DFT results

compound	symmetry	case	theory	remark	result	lab value
C$_{2}$H$_{3}$AgClN	P2$_{1}$/m, no. 11	P = 4.5 GPa	HSE06+D3	-	lattice constant a 3.579 Å; b lattice parameter 5.815 Å; unit-cell edge length c 8.896 Å; ρ 3.333 g/cc; average nearest-neighbour interatomic distance 1.382 Å; minimum first-shell distance around Ag 2.030 Å	-
Co$_{2}$PtNi	Pmmm, no. 47	-	PBEsol	-	lowest zone-center optical phonon frequency (negative if imaginary) 121.1 cm^-1	-
LiFeBr$_{2}$I$_{2}$	C2, no. 5	biaxially strained by -0.75% in the (001) plane	r2SCAN	-	average volume per atom 36 Å³/atom	-
MnNi$_{2}$Ga$_{3}$	P4/mmm, no. 123	-	MACE-MPA-0 (machine-learned potential)	not the ground state	bulk modulus 123 GPa	-
TiSOCl$_{6}$	P$\bar{1}$, no. 2	P = 1 GPa	HSE06+D3(BJ)	-	calculated VBM–CBM gap 3.6 eV	-
MgIn$_{2}$SiN$_{4}$	I$\bar{4}$2m, no. 121	(001) in-plane biaxial strain of +2.4%, no out-of-plane cell relaxation	HSE06	-	effective mass of electrons 0.21 mₑ	-
Sr$_{3}$MgFe$_{2}$O$_{9}$	P$\bar{3}$m1, no. 164	biaxially strained by -1.5% in the (0001) plane	SOGGA11	-	harmonic mean of the directional hole effective masses 1.290 mₑ; largest atomic spin magnetic moment 2.156 μ_B	-
vanadium digermanide	I4/mmm, no. 139	-	HSE06	-	bulk modulus 155 GPa	-
Ba$_{2}$Mo$_{2}$CO$_{5}$	P4/mmm, no. 123	-	MACE-MPA-0 (machine-learned potential)	without LO-TO splitting	highest optical phonon frequency at Γ 578 cm^-1	-
IrGa$_{2}$Al$_{6}$	P$\bar{6}$2m, no. 189	-	HSE06	-	bulk modulus 93 GPa	-
C$_{6}$H$_{6}$N$_{2}$O$_{2}$	Pna2$_{1}$, no. 33	-	HSE06+D3	-	average volume per atom 9 Å³/atom	volume 9.22 Å³/atom (100 K, diffraction)
Ti$_{3}$Co$_{2}$NiSi$_{3}$	Cm, no. 8	-	r2SCAN	-	average volume per atom 14 Å³/atom	-
Sb$_{3}$Al$_{5}$PAs$_{7}$	R3m, no. 160	-	r2SCAN	-	density of states N(E) averaged over approximately E$_{F}$ ± 0.4 eV 0.233 states/eV per atom	-
TiNb$_{4}$C$_{4}$	I4/m, no. 87	-	PET-MAD-S 1.6 (machine-learned potential)	-	modulus of rigidity (Hill average) 139.5 GPa; polycrystalline Young's modulus (Hill) 343.7 GPa; stiffness matrix element C11 398.0 GPa; stiffness matrix element C12 115.0 GPa; stiffness matrix element C13 101.3 GPa; stiffness matrix element C33 501.4 GPa	-
Li$_{4}$BaAs$_{2}$	R$\bar{3}$m, no. 166	-	r2SCAN	-	average volume per atom 21 Å³/atom	-
Fe$_{2}$Pt$_{5}$Zn	I4/mmm, no. 139	at the lattice parameters of Fe$_{2}$Ni$_{5}$Zn	optPBE-vdW	-	density of states N(E) averaged over approximately E$_{F}$ ± 0.2 eV 0.816 states/eV per atom; spin polarisation near the Fermi level 20.39 %; largest atomic spin magnetic moment 1.568 μ_B	-
VInO$_{3}$	P6$_{3}$/mmc, no. 194	-	v2-sregTM	-	calculated VBM–CBM gap 0.4 eV	-
Mn$_{2}$GeSe$_{4}$	I$\bar{4}$2m, no. 121	-2.4% [001] uniaxial strain, lateral dimensions fixed	PBEsol	doubtful	harmonic mean of the directional hole effective masses 2.248 mₑ	-
CaFeNiSi$_{2}$	F222, no. 22	-	HSE06	-	calculated VBM–CBM gap 0.0 eV	-
Be$_{2}$CdZn$_{2}$Se$_{5}$	I$\bar{4}$m2, no. 119	-	PET-OMat-S (machine-learned potential)	-	ΔH$_{f}$ -0.7 eV/atom	-
Ga$_{8}$TeSe$_{4}$S$_{3}$	P3m1, no. 156	biaxially strained by -2.4% in the (0001) plane	evGW0@r2SCAN	-	calculated direct band gap 1.524 eV	-
Nb$_{7}$Co$_{6}$	R$\bar{3}$m, no. 166	P = 16 GPa	PET-OMAD-S (machine-learned potential)	-	average volume per atom 13 Å³/atom	-
IrCo	Pm$\bar{3}$m, no. 221	at the lattice parameters of IrAl	HSE06	-	stiffness matrix element C44 183.1 GPa; largest atomic spin magnetic moment 2.430 μ_B; Poisson's ratio from the Hill-averaged bulk and shear moduli 0.301; polycrystalline P-wave velocity 5.160 km s⁻¹; transverse sound velocity v$_{t}$ of the polycrystalline aggregate 2.754 km s⁻¹; Debye characteristic temperature from elastic data 386.8 K	-
strontium indium oxide	Ama2, no. 40	biaxially strained by +1.5% in the (001) plane	HSEsol	-	calculated direct band gap 2.731 eV	SrIn2O4 (Pnma): optical gap 3.8 eV (from a Tauc plot, at an unstated temperature, by diffuse reflectance, on a powder)